Computed values

When RbMg₄P₃ (space group P4/mmm, No. 123) is calculated with HSE03, the computed Eg^dir is 2.060 eV. When Mg₃VO₄ (space group P2/c, No. 13) is calculated with r²SCAN0, the computed Eg^dir is 4.769 eV and the max. atomic spin moment ms is 2.623 μB. We ran DD-RSH-CAM on TiRhP (space group F4̄3m, No. 216) and found that its computed Eg^dir is 2.496 eV. When NaScOsH₆ (space group F4̄3m, No. 216) (under 8 GPa) is calculated with PBEsol, the computed Eg^dir is 2.983 eV. We ran HSE06 on Rb3K3TeS2Se3 (space group R3) (-1.5% uniaxial strain along [1-100]) and found that its computed Eg^dir is 2.080 eV, its strain energy is 0.565 meV atom⁻¹ and its uniaxial stress σ (positive in tension) is -0.319 GPa. When Zn₂STe (space group P3m1, No. 156) (biaxially strained by -2.4% in the (112̄0) plane) is calculated with PBEsol, the computed Eg^dir is 0.190 eV. We ran B1WC on Ba₃As₂P (space group P6̄2m, No. 189) and found that its computed Eg^dir is 1.284 eV. We ran optB86b-vdW on Sc₂SiO₅ (space group Cmc2₁, No. 36) and found that its computed Eg^dir is 4.153 eV. We ran PBEsol+D3 on Mg2Cd3Se5 (space group I-4m2) (-0.5% biaxial strain in the (001) plane) and found that its computed Eg^dir is 1.405 eV. We ran SCAN on LiO (space group C2/m, No. 12) (uniaxial strain ∥ [010]: -3.6%) and found that its computed Eg^dir is 3.276 eV. When unstrained LiO (P63/mmc) is measured, the optical gap is 3.0 eV (powder, 295 K, UV/Vis diffuse reflectance). We ran HSE06 on BaSrCdTeO₆ (space group Cm, No. 8) (in the BaSrZnTeO₆ lattice) and found that its computed Eg^dir is 3.887 eV. When TlScF₆ (space group R3̄, No. 148) (+3.6% [0001] uniaxial strain, lateral dimensions fixed) is calculated with vdW-DF2, the computed Eg^dir is 3.025 eV. When chalcopyrite AgGaSe2 (space group I-42d) (+0.8% uniaxial strain along [110]) is calculated with DD-r²SCANH, the computed Eg^dir is 1.554 eV. Experiment gives unstrained AgGaSe2 (chalcopyrite, I-42d) a band gap of 1.83 eV (300 K). When CuGa2AsS2 (space group I-4m2) is calculated with HISS, the computed Eg^dir is 1.704 eV and the hole effective mass (harmonic mean over directions) is 0.335 m0. We ran HLE17 on W₃Se₂Te₄ (space group P6̄m2, No. 187) (uniaxial strain ∥ [0001]: -1.6%) (remark: doubtful: the gap is so narrow that the bands may be crossed or inverted) and found that its computed Eg^dir is 0.133 eV. We ran B1WC on InGaAl₃As₅ (space group Imm2, No. 44) and found that its computed Eg^dir is 1.816 eV. We ran evGW0@r²SCAN on PtS (space group P42/mmc) (+2% uniaxial strain along [100]) and found that its computed Eg^dir is 1.461 eV. Experiment gives PtS (tetragonal, B17, P42/mmc) a band gap of 0.64 eV (polycrystal, thermal gap, p-type). When CsPbGaCl₆ (space group P312, No. 149) is calculated with N12-SX, the computed Eg^dir is 4.780 eV. When KAgO2 (space group C2/c) (+1.5% biaxial strain in the (001) plane, other dimensions held) is calculated with PBEsol, the computed Eg^dir is 1.568 eV. We ran HISS+SOC on Ga2ZnGeO6 (space group R3) and found that its computed Eg^dir is 5.871 eV, its polycrystalline shear modulus in the Voigt-Reuss-Hill approximation is 93.75 GPa, its aggregate Young's modulus Y (VRH) is 248.6 GPa, its second-order elastic constant C11 is 423.0 GPa, its second-order elastic constant C12 is 200.7 GPa and its second-order elastic constant C13 is 132.3 GPa. When K2Ca2BiAs (space group P4mm) (+1.5% biaxial strain in the (001) plane, other dimensions held) is calculated with HSE06, the computed Eg^dir is 1.594 eV. When Mg₂LaNbO₆ (space group I4/m, No. 87) is calculated with vdW-DF, the computed Eg^dir is 1.785 eV. We ran LDA on AlBN₂ (space group P3m1, No. 156) and found that its computed Eg^dir is 5.207 eV. When SeF₄ (space group P2₁, No. 4) is calculated with HSE06+D3(BJ) (remark: doubtful: this method may have relaxed the cell to another structure than the given one), the computed Eg^dir is 6.471 eV. We ran PBEsol on NaCaP (space group P4/nmm) and found that its computed Eg^dir is 1.577 eV. We ran r2SCAN on NaYIn₂Cl₆ (space group R3, No. 146) (in the NaScIn₂Cl₆ lattice) and found that its computed Eg^dir is 3.799 eV. When LiY2AuO2Te2 (space group P-4m2) is calculated with SCAN, the computed Eg^dir is 1.547 eV. When TlRbSe (space group F-43m) (on the lattice of CsRbSe) is calculated with DD-RSH-CAM, the computed Eg^dir is 2.774 eV. We ran DD-RSH-CAM on MgSc2Se2Te2 (space group P1) and found that its computed Eg^dir is 3.287 eV. We ran MS0 on Cs₂S (space group Fm3̄m, No. 225) and found that its computed Eg^dir is 3.039 eV. When Sn₂ZrF₈ (space group C2/m, No. 12) (biaxially strained by +1.2% in the (001) plane) is calculated with HSE06, the computed Eg^dir is 5.179 eV. We ran B1WC on Ca₂SiO₄ (space group C2/c, No. 15) and found that its computed Eg^dir is 6.133 eV.